When F4KNaNi in I4mm, #107 is calculated with PBEsol, the largest on-site spin moment is 1.692 μB.
In the lab, unstrained HfPtSi (Pnma) shows a volume of 15.91 Å³/atom (diffraction). We ran PBEsol on HfPtSi in Pnma, #62 (+1.5% [001] uniaxial strain) and found that its cell volume per atom is 15.9 Å³/atom.
We ran PBEsol on hexagonal molybdenum disilicide (+1.6% [1-100] uniaxial strain) and found that its energy relative to the unstrained structure is 3.834 meV atom⁻¹ and its tension-positive uniaxial stress is 5.806 GPa.
When AlCNi3 in Pm-3m, #221 is calculated with LDA, the N(E) within ~0.2 eV of E_F is 0.392 states/eV per atom.
When Cd2NbO6Sc in P4/mmm, #123 is calculated with PET-OMat-S (machine-learned potential), the cell volume per atom is 13.3 Å³/atom.
When α-Ti in P63/mmc (+1% biaxial strain in the (0001) plane) is calculated with PBE, the N(E) within ~0.2 eV of E_F is 1.099 states/eV per atom, the Fermi-surface average of v_F is 2.701 10⁵ m/s, the energy relative to the unstrained structure is 1.309 meV atom⁻¹ and the half-trace of the in-plane stress tensor (compression negative) is 1.844 GPa.
We ran PBEsol on Ge2InNbO6 in P4/mmm, #123 (remark: without LO-TO splitting) and found that its highest optical phonon frequency at Γ is 813 cm^-1.
When Ni2GaBi in Pmn21 (-1.6% biaxial strain in the (001) plane) is calculated with MACE-MPA-0 (machine-learned potential), the cell volume per atom is 16.1 Å³/atom.